Calculated properties

PBEsol predicts that tetragonal CoFe2Pd2 (space group No. 107) has a volume per atom of 12.7 Å3/atom. SevenNet-0 (machine-learned potential) predicts that orthorhombic Cr4FeMgO8 (space group No. 44) (-0.75% strain applied along the [100] axis) has a volume per atom of 11.0 Å3/atom. PBE gives hexagonal AlSbZr6 (space group No. 187) (7.5 GPa) a volume per atom of 20.3 Å3/atom. PBE gives tetragonal BiO3V (space group No. 99) a volume per atom of 12.6 Å3/atom. PET-OMAD-S (machine-learned potential) predicts that cubic Cu5Lu (space group No. 216) (+1% equibiaxial strain in (001)) has a volume per atom of 13.7 Å3/atom. PBE+D3(BJ) gives SnSSe (space group P63mc) a volume per atom of 22.9 Å3/atom. PBEsol predicts that Li2SbNbS6 (space group R-3) has a volume per atom of 19.3 Å3/atom. non-SCC DFTB (tight binding) predicts that orthorhombic tridymite (O2Si) (space group No. 20) (+2% equibiaxial strain in (100)) has a volume per atom of 14.6 Å3/atom. When unstrained O2Si (C2221) is measured, the volume is 15.08 Å³/atom (diffraction). SevenNet-l3i5 (machine-learned potential) gives orthorhombic CoGePtSi (space group No. 26) (-1.5% strain applied along the [100] axis) a volume per atom of 14.3 Å3/atom. CHGNet 0.3.0 (machine-learned potential) predicts that alpha-C2SiTi3 (-1.6% equibiaxial strain in (0001)) has a volume per atom of 11.9 Å3/atom. Experiment gives unstrained C2SiTi3 (P63/mmc) a volume of 11.89 Å³/atom (diffraction). vdW-DF-cx predicts that trigonal Al3CoIrNi (space group No. 156) has a volume per atom of 12.4 Å3/atom. MACE-MPA-0 (machine-learned potential) predicts that B2 CoAl (space group Pm-3m) (-1% uniaxial strain along [111]) has a volume per atom of 11.5 Å3/atom. r2SCAN predicts that TiTaNbN3 (space group Imm2) (+1.2% biaxial strain in the (010) plane) has a volume per atom of 10.5 Å3/atom. optB88-vdW gives CsCl-type MoTa a volume per atom of 16.8 Å3/atom. PBEsol gives tetragonal O2Zr (+2.4% strain applied along the [001] axis) a volume per atom of 11.3 Å3/atom. As measured, unstrained O2Zr (P42/nmc) has a volume of 11.13 Å³/atom (diffraction). MACE-MPA-0 (machine-learned potential) predicts that tetragonal ordered Sc0.5Ga0.5N (space group No. 141) has a volume per atom of 10.7 Å3/atom. PBEsol gives tetragonal FeMnPt6 (space group No. 123) (+0.8% equibiaxial strain in (100)) a volume per atom of 14.5 Å3/atom. PBEsol predicts that CuSe (space group P63mc) has a volume per atom of 19.7 Å3/atom. In the lab, CuSe (P63/mmc) shows a volume of 19.31 Å³/atom (diffraction). PBE predicts that rhombohedral AsMn2O6Sb (space group No. 160) has a volume per atom of 13.2 Å3/atom. PBE predicts that rhombohedral GaGdO3 (space group No. 161) has a volume per atom of 11.8 Å3/atom. LDA predicts that tetragonal Ba2NbO6Ti (space group No. 123) (+1% equibiaxial strain in (001)) has a volume per atom of 13.0 Å3/atom. WC predicts that tetragonal ordered SnS0.5Se0.5 (space group No. 123) (-1.6% strain applied along the [100] axis) has a volume per atom of 25.6 Å3/atom. r2SCAN gives tetragonal CdCeCuO4 (space group No. 107) (+1.5% strain applied along the [110] axis) a volume per atom of 12.6 Å3/atom. MACE-MPA-0 (machine-learned potential) predicts that tetragonal ordered InTe0.5Se0.5 (space group No. 123) (3 GPa) has a volume per atom of 24.1 Å3/atom.